USi$_{3}$ (uranium trisilicide) [Pm$\bar{3}$m, no. 221] / vdW-DF2 / average volume per atom 18 Å³/atom; vs expt.: volume 16.44 Å³/atom (diffraction)
OsGe2 [C2/m] / revPBE+D3 / average volume per atom 15 Å³/atom
antifluorite Li2S [Fm-3m] / GGA-PBEsol / average volume per atom 15 Å³/atom; vs expt.: volume 15.62 Å³/atom (diffraction)
monoclinic potassium hexafluoroyttrate / vdW-DF2 / average volume per atom 19 Å³/atom
BaV$_{2}$O$_{6}$·H$_{2}$O [P2$_{1}$2$_{1}$2$_{1}$, no. 19] / PBE+U / average volume per atom 15 Å³/atom
LiCrGe$_{2}$O$_{6}$ [P2$_{1}$/c, no. 14] / HSE06+D3 / average volume per atom 11 Å³/atom; vs expt.: volume 10.79 Å³/atom (295 K, diffraction)
CdI2-type iron(II) iodide / BLYP (remark: it relaxed far from the starting structure) / average volume per atom 57 Å³/atom
cubic Laves phase ZrFe$_{2}$ / BLYP / average volume per atom 15 Å³/atom; vs expt.: volume 14.83 Å³/atom (diffraction)
B1 scandium nitride / optB88-vdW / average volume per atom 11 Å³/atom; vs expt.: volume 11.46 Å³/atom (diffraction)
LaIr3 [R-3m] / GGA-PBE / average volume per atom 19 Å³/atom
gahnite (zinc aluminate) / r²SCAN, at 300 K with vibrations / average volume per atom 10 Å³/atom; vs expt.: volume 9.46 Å³/atom (diffraction)
body-centered cubic sodium / rev-vdW-DF2 / average volume per atom 36 Å³/atom; vs expt.: volume 39.49 Å³/atom (293 K, diffraction)